When In₄Te₂SeS [P3m1, #156] is calculated with HSEsol, the calculated energy band gap is 0.70 eV.
Experimentally, unstrained ZrO2 (phase not stated) has a band gap of 5.8 eV. When ZrO₂ [P4₂/mnm, #136] (at the lattice parameters of TiO₂) is calculated with HSE06 hybrid DFT, the calculated energy band gap is 5.64 eV.
We ran r²SCAN+SOC on ordered FeS₀.₅Se₀.₅ [P6̄m2, #187] and found that its calculated energy band gap is 0.00 eV.
In experiments on In0.5Ga1.5O3 (alloy), the band gap is 4.55 eV (PLD film). When ordered In₀.₅Ga₁.₅O₃ [R3, #146] (biaxial ε∥ = +1%, (0001) plane) is calculated with DFT (PBEsol), the calculated energy band gap is 1.96 eV.
When FePd₂PtNi₄ [P4mm, #99] (uniaxial strain ∥ [001]: +1.5%) is calculated with DFT (PBE), the calculated energy band gap is 0.00 eV.
When ZnSb₄ [P2₁/c, #14] is calculated with SCAN, the calculated energy band gap is 0.00 eV.
We ran r2SCAN meta-GGA on ordered HgS₀.₅Se₀.₅ [P4̄m2, #115] and found that its calculated energy band gap is 0.00 eV.
Experiment gives HfSiO4 (amorphous) a band gap of 6.0 eV. We ran LAK on HfSiO₄ [P4/mmm, #123] and found that its calculated energy band gap is 0.82 eV.
Experimentally, BaMn2Sb2 (I4/mmm) has a band gap of 0.41 eV (tetragonal ThCr2Si2-type, four-probe electrical resistivity). We ran revTPSS on BaMn2Sb2 [I4/mmm] (remark: doubtful: the gap is so narrow that the bands may be crossed or inverted) and found that its calculated energy band gap is 0.05 eV.
Experiment gives GaAl3O6 (alloy, R-3c) a band gap of 7.88 eV (film, XPS energy-loss onset). When GaAl3O6 [Pm] is calculated with HSE06@PBE, the calculated energy band gap is 5.10 eV.
When TaWCrC [P3̄m1, #164] is calculated with r2SCAN meta-GGA, the calculated energy band gap is 0.00 eV.
When pyrite-type CdSe2 [Pa-3] is calculated with HSE06@PBE, the calculated energy band gap is 1.53 eV.